When K3NdHo2Te6 (C2/m) is calculated with HSE06 hybrid DFT (remark: 4f levels left out), the calculated electronic band gap is 1.90 eV. When trigonal BrCClDy2 (P3m1) is calculated with HSE06 hybrid DFT (remark: 4f levels left out), the calculated electronic band gap is 1.49 eV. We ran HSE06 hybrid DFT on monoclinic Cs2Cu2S4U (C2/m) and found that its calculated electronic band gap is 1.97 eV. When triclinic C12H14N2NiO8 (P-1) is calculated with HSE06 hybrid DFT, the calculated electronic band gap is 3.42 eV. When epsilon-diindium trisulfide is calculated with GW (G₀W₀@r2SCAN), the calculated electronic band gap is 1.45 eV. As measured, In2S3 (beta, tetragonal, I41/amd) has a band gap of 2.0 eV (single crystal, optical absorption). When tetragonal Cd2F7Rb3 (I4/mmm) is calculated with r2SCAN meta-GGA, the calculated electronic band gap is 4.34 eV. We ran HSE06 hybrid DFT on triclinic C15H14BrN3O2S (P-1) and found that its calculated electronic band gap is 3.11 eV. When monoclinic Ba2NSbZn (P21/m) is calculated with HSE06 hybrid DFT, the calculated electronic band gap is 0.98 eV. When rhombohedral Ac3O8PuRb3 (R-3m) is calculated with r2SCAN+U, the calculated electronic band gap is 1.83 eV. When monoclinic Ag4Cl6F (C2) is calculated with r2SCAN+rVV10, the calculated electronic band gap is 0.00 eV. When orthorhombic AsCs2Pd (Cmcm) is calculated with HSE06 hybrid DFT, the calculated electronic band gap is 0.00 eV. When beta-Sn2P2O7 (P-1) is calculated with HSE06 hybrid DFT, the calculated electronic band gap is 4.44 eV. When tetragonal Ba3CoFN2 (P4/mmm) is calculated with HSE06 hybrid DFT, the calculated electronic band gap is 0.21 eV. When monoclinic FrH2N (P21/m) is calculated with HSE06 hybrid DFT, the calculated electronic band gap is 2.67 eV. We ran HSE06 hybrid DFT on monoclinic Ca2FeO6Sb (P21/c) and found that its calculated electronic band gap is 3.51 eV. We ran HSE06 hybrid DFT on orthorhombic BaGa2Se4 (Cccm) and found that its calculated electronic band gap is 2.81 eV.